Computed values

formula; symmetry; system; lab value; functional; remark; result
CaSbO3; P2_1/c; -; -; r2SCAN; -; net magnetic moment 0.0 μB per atom
silicon diselenide (SiSe2); P2_1/c; -; SiSe2 (phase not stated): band gap 2.4 eV; r2SCAN with spin-orbit coupling; -; band gap with spin-orbit coupling in r2SCAN 2.66 eV
Th3IrTe2; C2/m; (10-1) surface; -; r2SCAN; -; adsorption energy of whole H2O in r2SCAN -1.04 eV
vanadium digermanide (VGe2); P6_222; double counting: fixed, kelvin: 600; -; r2SCAN+DMFT at 600 K with a fixed double counting, paramagnetic; -; "paramagnet's gap by DMFT 0.0 eV; mass enhancement by DMFT 1.28"
RaSm2Mo4O16; C2/c; -; -; HSE06; 4f moments left out; net magnetic moment 0.0 μB per atom
Ba4P2O(0 0 1); Cmce; -; -; r2SCAN+rVV10; -; surface energy 0.6 J/m²
HfNi6Si4(01-12); R-3m; -; -; r2SCAN; on (01−12), N next to Si, H to Ni; "barrier to splitting gaseous NH3 in r2SCAN 0.40 eV; barrier to splitting adsorbed NH3 in r2SCAN 0.99 eV; transition-state energy for splitting NH3 in r2SCAN 0.402 eV"
Fe2Co3Ge(0001); P-3m1; -; -; RPBE; -; adsorption energy of H by RPBE -0.39 eV
eta-carbide-type Ti3Zn3O(3 1 1); -; -; -; PBEsol; -; surface energy 2.0 J/m²
W8Cr; I4/mmm; -; -; r2SCAN; -; "density 18.16 g/cm³; energy above competing phases 69 meV/atom; cohesive energy 7.40 eV/atom; states at Fermi level 0.39 per eV per atom"
CuNb2Te4; P2_1/m; -; -; r2SCAN+rVV10; -; formation energy -0.4 eV per atom
Sr2BN2F; Pnma; -; volume 16.40 Å³/atom (diffraction); r2SCAN; -; volume 16 Å³ per atom